DFT results

PET-OMat-S (machine-learned potential) gives Nb5Mn4Ru (P4/mmm) (+2% biaxial strain parallel to (001)) a strain-induced change in total energy of 13.23 meV atom⁻¹ and an average of the two in-plane principal stresses (tension taken as positive) of 7.083 GPa. SevenNet-l3i5 (machine-learned potential) predicts that Ba3HfMn2O9 (P3m1) (remark: without LO-TO splitting) has a highest phonon wavenumber at q = 0 (without LO–TO splitting) of 687 1/cm. HSE06+D3 gives C10H8N6 (P21) (pressure: 1 GPa) a longest H–X distance (X = first-shell neighbor) of 1.083 angstrom and a volumetric change of -7.013 %. PBEsol gives ordered NiGe0.4Si0.6 (P2/m) (pressure: 4.5 GPa) a V/N of 11.7 Å³ per atom. HSE06+D3(BJ) predicts that coronene (C24H12) (pressure: 3 GPa) has a V/N of 8.2 Å³ per atom. Experiment gives C24H12 (P21/c) at ambient pressure a volume of 9.92 Å³/atom (diffraction). PBEsol predicts that Lu3Al7 (Cmmm) has a density of electronic states g(E) within roughly 0.2 eV on either side of the Fermi level of 0.583 states/eV per atom. MGGAC predicts that Ta3Cr5 (Cmmm) has a density of electronic states g(E) within roughly 0.2 eV on either side of the Fermi level of 0.647 states/eV per atom. PBEsol predicts that HfGe (Pnma) has a density of electronic states g(E) within roughly 0.4 eV on either side of the Fermi level of 0.278 states/eV per atom, a G_VRH of 74.18 GPa, a Young's modulus (Voigt–Reuss–Hill average) of 189.1 GPa, a Poisson's ratio (Hill) of 0.275, a longitudinal acoustic velocity (polycrystalline average) of 4.519 km/s and a S-wave velocity of the polycrystalline material of 2.517 km/s. LDA predicts that Mg2ZnSe2Te (Cmc21) (remark: doubtful: it includes the strain energy of another functional's geometry) has an E_form of -0.91 eV/atom. optPBE-vdW gives CrMnSe4 (C2/m) a magnetization M of 0.87 μB/atom. r²SCAN gives BaZrO3 (I4/mcm) an E_form of -3.65 eV/atom. When BaZrO3 (Pm-3m) is measured, the formation enthalpy is -3.689 eV/atom (298 K, Barin's thermochemical tables). MACE-MPA-0 (machine-learned potential) predicts that Co4IrAl5 (P4/mmm) has a V/N of 12.0 Å³ per atom.